First-principles data

According to DFT (PBEsol), Sn2CdS3 in Cmmm, no. 65 (Cmmm ordered phase) has a volume per atom of 22.3 Å³ per atom. According to DFT-LDA, zinc cyanamide in P63/mmc, no. 194 has a volume per atom of 10.1 Å³ per atom. Measurements on ZnCN2 (I-42d) find a volume of 13.16 Å³/atom (293 K, diffraction). At the vdW-DF-cx level, K2NiF4-type Ca2GeO4 in I4/mmm (+1% uniaxial strain along [110]) shows a total energy per atom referenced to zero strain of 0.756 meV per atom and a stress along the uniaxial loading direction (positive for tension) of 2.004 GPa. At the r2SCAN meta-GGA level, 15R-ZnS in R3m (+2.25% shear strain between [1-100] and [11-20]) shows a computed direct gap Eg,dir of 2.721 eV. When unstrained ZnS (β, F-43m) is measured, the band gap is 3.6 eV (0 K).